crystal & space group & system & method & remark & result & experimental value \\
\hline
stannite-type SnZnCu$_{2}$S$_{4}$ & - & - & r2SCAN & - & phonon cutoff frequency 358 cm^-1; maximum ω$_{LO}$(Γ) 356 cm^-1; arithmetic mean of the phonon frequencies 198 cm^-1; θ$_{D}$ (from mean phonon frequency) 380 K; widest phononic band gap 70 cm^-1; zero-point vibrational energy 36.8 meV atom⁻¹ & SnZnCu2S4 (I-4): Debye temperature = 294 K (polycrystal, calorimetric, relaxation calorimetry) \\
BaIn2As2 & P2/m & electrons & r2SCAN with spin–orbit coupling & The undoped crystal's own electrons and holes change the coefficient by 10 μV/K or more up to 10¹⁸ per cm³ at 900 K, and the second set's often at heavier doping and lower temperature too. Those values hang on the gap, and on giving electrons and holes the same relaxation time. r2SCAN usually makes a gap too narrow. HSE06 gives these bands a gap of 0.67 eV & thermopower S with 1e+18 carriers/cm³ at 900 K -261 μV/K; thermopower S with 1e+19 carriers/cm³ at 900 K -243 μV/K; thermopower S with 1e+20 carriers/cm³ at 900 K -136 μV/K & - \\
nickel gold fluoride (NiAu$_{2}$F$_{8}$) & P2$_{1}$/c & - & r2SCAN+U & - & rms displacement u$_{rms}$ of F along [100] at T = 298 K 0.122 Å; F rms displacement from equilibrium along b, ⟨u_b²⟩^(1/2), at 298 K 0.153 Å; rms displacement of F along c at 298 K 0.120 Å & - \\
ZnBaOS & Cmcm & electron carriers & HSE06 with spin–orbit coupling & - & thermopower S with 1e+18 carriers/cm³ at 300 K -402 μV/K; thermopower S with 1e+19 carriers/cm³ at 300 K -212 μV/K; thermopower S with 1e+20 carriers/cm³ at 300 K -70 μV/K & - \\
BeMgSi$_{2}$P$_{4}$ & I-4 & T = 600 K & r2SCAN & - & 100 × F$_{cubic}$/F$_{harmonic}$ at classical thermal displacements 22; Γ$_{4ph}$ as a percentage of Γ$_{total}$ for heat-carrying phonons 12; percentage of lattice thermal conductivity from wave-like tunnelling 1 & - \\
calcium chromium oxide (Ca$_{2}$Cr$_{2}$O$_{7}$) & P-1 & - & r2SCAN+U & - & mean Ca on-site force constant 106 N/m; mean Cr on-site force constant 675 N/m; mean O on-site force constant 222 N/m & - \\
SrAl$_{2}$P$_{2}$O$_{8}$F$_{2}$ & P2$_{1}$2$_{1}$2$_{1}$ & electron carriers & HSE06 with spin–orbit coupling & - & maximum S²σ/τ at 300 K 3.6 ×10¹⁰ W/(m K² s); maximum S²σ/τ at 600 K 9.6 ×10¹⁰ W/(m K² s); maximum S²σ/τ at 900 K 15 ×10¹⁰ W/(m K² s) & - \\
Ba-Cu-Al compound BaCuAl$_{6}$ & P4/mmm & - & r2SCAN & - & plasma energy ħω_p 4.6 eV; RMS Fermi speed 0.72 ×10⁶ m/s; ω$_{log}$ 20 meV; Allen–Dynes root-mean-square phonon frequency ω$_{2}$ 26 meV; product λ⟨ω²⟩ of electron-phonon coupling strength and mean-square phonon energy 230 meV²; energy below which phonons contribute 50% of the EPC constant λ 22 meV & - \\